First-principles data

formula, space group, system, method, remark, average volume per atom [Å³ per atom], measured
fcc calcium metal, -, -4.5% biaxial strain in the (001) plane, r²SCAN, -, 41.3, unstrained Ca (Fm-3m): volume 43.34 Å³/atom (diffraction)
ordered PtTe0.5S0.5, Fmmm, -, LDA, doubtful: it relaxed to a cell whose proportions differ from the given one's by over 8%, 20.9, -
B4 magnesium selenide, -, -, PBEsol, -, 26.2, -
AlBAs2, P-4m2, at 6 GPa, r²SCAN, -, 17.2, -
B20 PtAl, P2_13, at 5 GPa, PET-OMAD-S (machine-learned potential), -, 14.0, -
wurtzite indium mononitride, P6_3mc, +3% biaxial strain in the (0001) plane, PET-OMAD-S (machine-learned potential), -, 16.1, unstrained InN (P63mc): volume 15.39 Å³/atom (diffraction)
ordered Ga0.5Al0.5As, P3m1, at 2 GPa, PBEsol+D3(BJ), -, 21.6, -
fcc hafnium metal, -, -, optB88-vdW, -, 22.1, Hf (P63/mmc): volume 22.35 Å³/atom (diffraction)
calcite lutetium orthoborate, -, -, vdW-DF-cx, -, 11.3, volume 11.31 Å³/atom (diffraction)
CaF2-type PtGa2, -, -, r²SCAN, -, 17.4, volume 17.21 Å³/atom (diffraction)
AlBN2, P-4m2, -, LDA, -, 7.9, -
alpha-germanium(II) telluride, -, -, PW91, -, 27.9, GeTe (Fm-3m): volume 26.81 Å³/atom (diffraction)